At the optB88-vdW level, HfTe2 (No. 164) (uniaxially strained by -1.5% along [1-100]) (remark: without LO-TO splitting) shows a highest zone-center phonon of 174 cm⁻¹. At the DFT-LDA level, NiAs-type NiSe shows a density of states within about 0.2 eV of the Fermi level of 0.603 states/eV per atom. According to DFT (PBE), zinc-blende CdS (No. 216) (uniaxially strained by +1% along [111]) has a calculated smallest direct gap of 1.010 eV. When unstrained CdS (cubic, F-43m) is measured, the band gap is 2.41 eV. At the DFT (PBEsol) level, a freestanding sheet of TiTe2 (remark: without LO-TO splitting) shows a highest zone-center phonon of 266 cm⁻¹. According to PET-OMat-S+D3(BJ) (machine-learned potential), Au4InBi (No. 146) (-4.5% biaxial strain parallel to (0001)) has a volume of 19.8 Å³ per atom. According to r2SCAN+D3(BJ), Sn6BiAs3 (No. 166) (remark: doubtful: the k-mesh, or the interpolation on it, may be too coarse) has a density of states within about 0.2 eV of the Fermi level of 0.253 states/eV per atom. According to HSE06@PBE, a sheet of PbBi2Te4 has a calculated band gap of 1.31 eV. According to modified Tersoff (force field), hexagonal diamond Si (remark: without LO-TO splitting) has a highest zone-center phonon of 620 cm⁻¹. As measured, it has a highest zone-centre phonon of 516 cm⁻¹ (4-layer polytype, powder, Raman at room temperature). At the WC level, Zn3InGaO6 (No. 160) (pressurized to 3 GPa) shows an electron effective mass of 0.18 electron masses. As measured, Zn3InGaO6 (R-3m) at ambient pressure has an electron mass of 0.2 m_e (Seebeck coefficient against carrier density). According to DFT (PBE), ScVH2 (No. 47) (in the ScNbH2 lattice) has a mean distance to the nearest neighbour of 1.920 Å and a mean distance from the V site to its 4 nearest neighbours of 1.866 Å. At the WC level, AlTaO4 (No. 12) shows a volume of 11.8 Å³ per atom. When it is measured, the volume is 11.73 Å³/atom (diffraction). According to PET-OMat-S (machine-learned potential), W2B (No. 140) (-1% biaxial strain parallel to (001)) has an energy relative to the unstrained cell of 3.841 meV/atom and a mean in-plane stress, positive in tension of -5.082 GPa. According to HSE06@PBE, Hf3SnO8 (No. 10) has a calculated smallest direct gap of 4.986 eV. According to DFT (PBEsol), GaBP2 (No. 115) has an elastic constant C33 of 228.1 GPa and an elastic constant C44 of 100.7 GPa. At the DFT (PBE) level, tetragonal HfO2 (-2% biaxial strain parallel to (110)) shows a strain normal to the (110) plane of 0.779 %. At the DFT (PBE) level, Bi2TaSbO8 (Cm) (remark: doubtful: it includes the strain energy of another functional's geometry) shows a formation energy of -1.78 eV per atom. According to PET-OMat-S+D3(BJ) (machine-learned potential), ordered Sn0.75Ge0.25S0.5Se1.5 (No. 164) has an elastic constant C44 of 6.64 GPa. At the GFN1-xTB (tight binding) level, AlB3P4 (No. 215) shows an electron effective mass of 0.10 electron masses. According to DFT (PBE), 6H-ZnS (-1.5% biaxial strain parallel to (0001)) has a strain normal to the (0001) plane of 0.912 %. According to PBE+D3(BJ), a freestanding sheet of GaSb (remark: without LO-TO splitting) has a highest zone-center phonon of 255 cm⁻¹. According to SevenNet-0 (machine-learned potential), Mn3Ir2Al3 (No. 187) has a volume of 15.5 Å³ per atom. According to DFT (PBEsol), PbHgS2 (No. 156) has a volume of 22.8 Å³ per atom. According to DFT (r2SCAN), RbAuSe (No. 63) (+4.5% biaxial strain parallel to (001)) has a volume of 34.9 Å³ per atom. Experimentally, unstrained RbAuSe (Cmcm) has a volume of 31.76 Å³/atom (diffraction). According to PET-MAD-S 1.6 (machine-learned potential), ordered PbS0.5Se0.5 (No. 10) (+2% biaxial strain parallel to (010)) (remark: without LO-TO splitting) has a highest zone-center phonon of 200 cm⁻¹.